Simulation summary

crystal	symmetry	case	theory	result	experiment
tetragonal ZnSn₃O₄	P4mm	-	rev-vdW-DF2	lattice constant a 3.869 Å; lattice constant c 9.449 Å; density 5.700 g/cm³; mean distance to the nearest neighbour 2.157 Å	-
monoclinic La₄Y₂O₉	C2/m	-	r2SCAN	lattice constant a 13.73 Å; lattice constant b 3.848 Å; lattice constant c 8.976 Å; density 6.311 g/cm³; mean distance to the nearest neighbour 2.330 Å; β of the conventional cell 103.1 °	-
orthorhombic TiTa	Cmmm	+1.2% uniaxial strain along [100]	PBE	lattice constant a 3.316 Å; lattice constant b 4.619 Å; lattice constant c 4.623 Å; density 10.73 g/cm³; mean distance to the nearest neighbour 2.843 Å; shortest distance from Ta to its first shell of neighbours 2.843 Å	-
tetragonal Al₄P₂AsSb	P4̄2m	-	PBE	lattice constant a 5.738 Å; lattice constant c 5.747 Å; density 3.217 g/cm³; mean distance to the nearest neighbour 2.458 Å; shortest distance from Al to its first shell of neighbours 2.427 Å; longest distance from Al to its first shell of neighbours 2.606 Å	-
cubic CdZnGa₄O₈	F4̄3m	-	PBEsol	lattice constant a 8.503 Å; density 6.317 g/cm³; mean distance to the nearest neighbour 2.005 Å	-
orthorhombic Pt₃Zn₃AlSn	Amm2	-	PBE	lattice constant a 4.225 Å; lattice constant b 7.321 Å; lattice constant c 8.269 Å; density 12.04 g/cm³; mean distance to the nearest neighbour 2.621 Å	-
monoclinic SnMoS₄	Cm	-4.5% biaxial strain in the (100) plane	PBE+D3(BJ)	lattice constant a 11.99 Å; lattice constant b 3.203 Å; lattice constant c 5.960 Å; density 5.056 g/cm³; mean distance to the nearest neighbour 2.430 Å; shortest distance from S to its first shell of neighbours 2.396 Å	-
orthorhombic Y₂Fe₅Ni₅	Amm2	-	PBE	lattice constant a 8.030 Å; lattice constant b 4.853 Å; lattice constant c 8.734 Å; density 7.322 g/cm³; mean distance to the nearest neighbour 2.505 Å; shortest distance from Y to its first shell of neighbours 2.825 Å	-
trigonal Pt₂Al₃	P3̄m1	-2.4% biaxial strain in the (0001) plane	PBEsol	lattice constant a 4.106 Å; lattice constant c 5.282 Å; density 10.14 g/cm³; mean distance to the nearest neighbour 2.517 Å; shortest distance from Pt to its first shell of neighbours 2.514 Å; longest distance from Pt to its first shell of neighbours 2.961 Å	unstrained Pt2Al3 (Ni2Al3 type, P-3m1): a = 4.207, c = 5.173 Å (powder XRD with LaB6 standard); unstrained Pt2Al3 (phase not stated): density 9.862 g/cm³ (phase stable below 1794 K, X-ray)
orthorhombic NbNiB₂	Pnma	-	PBE	lattice constant a 6.047 Å; lattice constant b 3.134 Å; lattice constant c 8.211 Å	-
orthorhombic Hf₃VCN₃	Amm2	-	PBE	lattice constant a 3.179 Å; lattice constant b 9.016 Å; lattice constant c 6.338 Å; density 11.71 g/cm³; mean distance to the nearest neighbour 2.217 Å; shortest distance from V to its first shell of neighbours 2.134 Å	-
tetragonal InTe	-	at 2 GPa	PBE	lattice constant a 8.316 Å; lattice constant c 7.122 Å; density 6.539 g/cm³; mean distance to the nearest neighbour 3.014 Å; shortest distance from Te to its first shell of neighbours 2.849 Å; longest distance from Te to its first shell of neighbours 2.849 Å	InTe (I4/mcm) at ambient pressure: density 6.29 g/cm³ (298 K); InTe (TlSe type, tetragonal, I4/mcm) at ambient pressure: a = 8.437, c = 7.139 Å
monoclinic Cu₂PbO₂	C2/c	-2.25% biaxial strain in the (010) plane	r2SCAN	lattice constant a 7.963 Å; lattice constant b 8.609 Å; lattice constant c 5.871 Å; density 8.184 g/cm³; mean distance to the nearest neighbour 1.928 Å; shortest distance from Pb to its first shell of neighbours 2.275 Å	Cu2PbO2 (C2/c): a = 8.223, b = 8.289, c = 6.015 Å (diffraction, on the paper's own axes)
orthorhombic Pt₃Pd₅	Cmm2	-	PBEsol	lattice constant a 5.494 Å; lattice constant b 7.770 Å; lattice constant c 5.500 Å; density 15.80 g/cm³; mean distance to the nearest neighbour 2.743 Å; shortest distance from Pd to its first shell of neighbours 2.740 Å	-
L12 PdCu₃	Pm3̄m	+1% biaxial strain in the (111) plane	r2SCAN	lattice constant a 3.688 Å; density 9.837 g/cm³; mean distance to the nearest neighbour 2.592 Å; shortest distance from Cu to its first shell of neighbours 2.592 Å; longest distance from Cu to its first shell of neighbours 2.623 Å; strain normal to the (111) plane -0.798 %	unstrained PdCu3 (α', ordered Cu3Au type, Pm-3m): a = 3.662 Å
monoclinic Nb₂TiVS₈	Cm	+1% biaxial strain in the (001) plane	PBEsol	lattice constant a 14.44 Å; lattice constant b 4.847 Å; lattice constant c 7.594 Å; density 3.571 g/cm³; mean distance to the nearest neighbour 2.316 Å; shortest distance from Ti to its first shell of neighbours 2.252 Å	-
C14 TiZn₂	P6₃/mmc	-3% biaxial strain in the (0001) plane	PBEsol	lattice constant a 4.832 Å; lattice constant c 8.178 Å; density 7.174 g/cm³; mean distance to the nearest neighbour 2.540 Å; shortest distance from Ti to its first shell of neighbours 2.841 Å; longest distance from Ti to its first shell of neighbours 3.017 Å	unstrained TiZn2 (hexagonal, P63/mmc): a = 5.074, c = 8.227 Å
trigonal TaCrMoC₃	P3m1	-2% biaxial strain in the (0001) plane	PBE	lattice constant a 3.031 Å; lattice constant c 7.482 Å; density 10.18 g/cm³; mean distance to the nearest neighbour 2.130 Å; shortest distance from Mo to its first shell of neighbours 2.171 Å; longest distance from Mo to its first shell of neighbours 2.176 Å	-
hexagonal LaKO₂	P6₃/mmc	-	PBEsol	lattice constant a 3.745 Å; lattice constant c 14.30 Å; density 4.014 g/cm³; mean distance to the nearest neighbour 2.441 Å; shortest distance from La to its first shell of neighbours 2.439 Å; longest distance from La to its first shell of neighbours 2.439 Å	LaKO2 (α-NaFeO2 type, R-3m): density 4.72 g/cm³ (X-ray density)
GaAl7N8	Pm	-	PBE	lattice constant a 5.436 Å; lattice constant b 3.139 Å; lattice constant c 10.10 Å; density 3.571 g/cm³; mean distance to the nearest neighbour 1.905 Å; β of the conventional cell 90.01 °	-
monoclinic Hf₃TiO₈	P2/m	at 3 GPa	PBE	lattice constant a 4.771 Å; lattice constant b 3.165 Å; lattice constant c 9.549 Å; density 8.193 g/cm³; mean distance to the nearest neighbour 2.035 Å	-
CaBe2Ge2-type LaNi₂As₂	-	-	PBE	lattice constant a 4.257 Å; lattice constant c 9.501 Å	c = 9.47 Å (tetragonal CaBe2Ge2-type, diffraction)
monoclinic Ti₂PtPdSi₄	Pm	-	r2SCAN	lattice constant a 4.718 Å; lattice constant b 3.767 Å; lattice constant c 6.633 Å; density 7.178 g/cm³; mean distance to the nearest neighbour 2.435 Å; β of the conventional cell 90.66 °	-
Si5Ge3Sn2	R3m	+0.75% biaxial strain in the (0001) plane	PBE	lattice constant a 4.111 Å; lattice constant c 50.22 Å; density 4.037 g/cm³; mean distance to the nearest neighbour 2.466 Å; shortest distance from Sn to its first shell of neighbours 2.590 Å; longest distance from Sn to its first shell of neighbours 2.626 Å	-
tetragonal Ba₂ZrTiO₆	P4/mmm	+2.4% uniaxial strain along [001]	PBEsol	lattice constant a 4.078 Å; lattice constant c 8.324 Å; density 6.114 g/cm³; mean distance to the nearest neighbour 2.183 Å; shortest distance from Zr to its first shell of neighbours 2.039 Å; longest distance from Zr to its first shell of neighbours 2.182 Å	-
orthorhombic InCuO	Cmme	at 2.5 GPa	PBEsol	lattice constant a 5.968 Å; lattice constant b 8.745 Å; lattice constant c 3.594 Å; density 6.882 g/cm³; mean distance to the nearest neighbour 1.988 Å; shortest distance from O to its first shell of neighbours 1.827 Å	-
hexagonal BP	P6₃/mmc	-	rVV10	lattice constant a 3.223 Å; lattice constant c 7.373 Å; density 2.092 g/cm³; mean distance to the nearest neighbour 1.861 Å	BP (cubic, F-43m): density 2.9 g/cm³ (298 K)
hexagonal ZrVS₄	P6̄m2	-	PBE+D3(BJ)	lattice constant a 3.357 Å; lattice constant c 11.70 Å; density 3.932 g/cm³; mean distance to the nearest neighbour 2.466 Å; shortest distance from Zr to its first shell of neighbours 2.528 Å; longest distance from Zr to its first shell of neighbours 2.528 Å	-
cubic CsPbBr₃	Pm3̄m	at 2 GPa	PBE	lattice constant a 5.837 Å; density 4.842 g/cm³; mean distance to the nearest neighbour 3.160 Å; shortest distance from Pb to its first shell of neighbours 2.918 Å; longest distance from Pb to its first shell of neighbours 2.918 Å; change in volume -8.384 %	CsPbBr3 (cubic perovskite, Pm-3m) at ambient pressure: a = 5.874 Å; CsPbBr3 (orthorhombic, Pnma) at ambient pressure: density 4.87 g/cm³ (300 K)
RhNiAl2	P4/mmm	-	PBE	lattice constant a 2.961 Å; lattice constant c 5.871 Å; density 6.956 g/cm³; mean distance to the nearest neighbour 2.540 Å	-
open-framework Si (Si24)	Cmcm	-3.6% uniaxial strain along [010]	PBE	lattice constant a 3.879 Å; lattice constant b 10.36 Å; lattice constant c 12.87 Å; density 2.164 g/cm³; mean distance to the nearest neighbour 2.316 Å; shortest distance from Si to its first shell of neighbours 2.298 Å	Si (Cmcm): a = 3.818, b = 10.692, c = 12.637 Å (powder X-ray diffraction, on the paper's own axes); unstrained Si (Si24, Cmcm): density 2.163 g/cm³
tetragonal Pb₃MgO₄	P4/mmm	-	rVV10	lattice constant a 3.547 Å; lattice constant c 11.03 Å; density 8.496 g/cm³; mean distance to the nearest neighbour 2.261 Å	-